Computed values

Formula, Symmetry, Case, measured, Functional, Result
cubic double perovskite strontium magnesium tungstate, -, -, -, DFT-r2SCAN, volume per atom 12.4 Å^3/atom
WTe, #176, -, -, r2SCAN+rVV10, net magnetic moment μ 0.00 Bohr magnetons per atom
Rb2TlAsF6, Fm-3m, -, -, r2SCAN+rVV10, net magnetic moment μ 0.00 Bohr magnetons per atom
AuAgLi2, #225, -, -, "phonons alone in r2SCAN, at 300 K", electron λ_mfp(300 K) 13.8 nm
ZnSb2, #20, -, -, r2SCAN+rVV10, net magnetic moment μ 0.00 Bohr magnetons per atom
1T-Sc2CCl2, P-3m1, -, -, r2SCAN+rVV10, conduction-band effective mass 0.62 mₑ
KAsS2, C2/c, -, -, DFT-HSE06, calculated band gap E_g 2.52 eV
CdPbCl4, #88, -, -, r2SCAN+rVV10, total (electronic + ionic) dielectric constant 19.2
PbBa2I6, #71, -, -, DFT-r2SCAN, high-frequency dielectric constant 4.46
KPbCO3F, #187, -, -, DFT-r2SCAN, formation energy per atom -1.92 eV atom⁻¹
Ba2TeI2, R-3m, -, -, DFT-r2SCAN, high-frequency dielectric constant 3.92
Li2B2S5, #63, temperature: 300, -, "Boltzmann equation in PET-MAD, on a structure that the potential relaxed and DFT didn't", "isotropic average of the lattice thermal conductivity κ_l at 300 K from MLP-based BTE calculations 2.17 W/m-K; largest principal value of the lattice thermal conductivity tensor at 300 K (machine learning interatomic potential, phonon BTE) 2.54 W/m-K; Boltzmann-transport lattice thermal conductivity κ_l along the poorest-conducting direction at 300 K from a machine-learned force field 1.63 W/m-K; ratio of κ_L along the most conductive direction to that along the least conductive at 300 K (Boltzmann transport, ML interatomic potential) 1.56; mean lattice contribution to the thermal conductivity at 300 K with all elements monoisotopic (Boltzmann equation, machine-learnt potential) 2.21 W/m-K; MLIP-BTE average phonon linewidth normalized by frequency at 300 K 3.0 %"
Zr4RuAs, I422, -, -, r2SCAN+rVV10, volume per atom 19.5 Å^3/atom
Pt2PdTa, #139, -, -, "PBEsol, at 300 K with vibrations", V(300 K) from PBEsol including phonons 15.30 Å^3/atom
BaP2O5F2, C2, -, -, DFT-r2SCAN, calculated band gap E_g 6.19 eV
MgZn(SeCN)4, P1, -, -, DFT-HSE06, calculated band gap E_g 4.34 eV
Mo2La3N6, #139, -, -, DFT-r2SCAN, formation energy per atom -1.25 eV atom⁻¹
H2O, I41md, -, -, "r2SCAN+rVV10, at 0 K, by one route", spontaneous electric polarisation (P_s) 45.5 μC/cm²
SrLiSb, #62, -, -, DFT-HSE06, calculated minimum vertical gap between the valence and conduction bands 1.18 eV; calculated electronic band gap E_g with SOC included 1.00 eV
NbNiIn, F-43m, -, -, r2SCAN+rVV10, D_calc 8.45 g/cm^3; energy relative to competing phases 65 meV per atom; cohesive energy per atom 4.95 eV atom⁻¹
GeBrCl, #62, -, -, r2SCAN+rVV10, volume per atom 29.4 Å^3/atom
AgVO3, R3c, -, -, DFT-HSE06, calculated minimum vertical gap between the valence and conduction bands 2.92 eV
lithium metavanadate, #161, -, "LiVO3 (C2/c): band gap 3.1 eV (powder, 295 K, diffuse reflectance)", DFT-PBE, calculated band gap E_g 2.41 eV
ZnYSbTe, #160, -, -, r2SCAN+rVV10, formation energy per atom -0.92 eV atom⁻¹
Li2PdPtH2, P4/mmm, -, -, vdW-DF-cx, net magnetic moment μ 0.00 Bohr magnetons per atom
AlCsSbBr7, #8, -, -, DFT-r2SCAN, volume per atom 38.4 Å^3/atom
Ga2CuAgSe4, #82, -, -, "r2SCAN, averaged at 300 K", average effective mass of holes 0.70 mₑ
TaBe3BO7, #160, -, -, DFT-r2SCAN, "maximum electromechanical coupling coefficient k_t² 0.4 %; largest d_33 over all crystal orientations 1.4 pC/N; e_33,max 0.40 C/m²; maximum effective transverse piezoelectric coefficient e31,f 0.38 C/m²; highest longitudinal piezoelectric g constant 13.7 mV m/N; maximum energy harvesting figure of merit e31,f²/ε 1.6 GPa"
thallium(I) orthovanadate, #173, -, -, DFT-r2SCAN, D_calc 7.03 g/cm^3; energy relative to competing phases -42 meV per atom; cohesive energy per atom 4.47 eV atom⁻¹
PbCdS2, R-3m, -, -, DFT-PBEsol, total (electronic + ionic) dielectric constant 60.7
W2PbK2O8, #166, -, -, r2SCAN+rVV10, calculated band gap E_g 4.23 eV
Ca5Na2I12, #12, temperature: 300, -, Boltzmann equation in r2SCAN, "r²SCAN-calculated mean κ_ph at 300 K 0.37 W/m-K; worst-direction phonon thermal conductivity k_ph at 300 K (Boltzmann transport, r2SCAN) 0.19 W/m-K; ratio of κ_L in the most conductive direction to that in the least conductive at 300 K (Boltzmann transport, r²SCAN) 2.54; average frequency-normalised phonon linewidth at 300 K (Boltzmann transport, r2SCAN) 6.3 %; Wigner coherence term as a fraction of the total lattice thermal conductivity at 300 K (r2SCAN, Boltzmann transport) 33 %"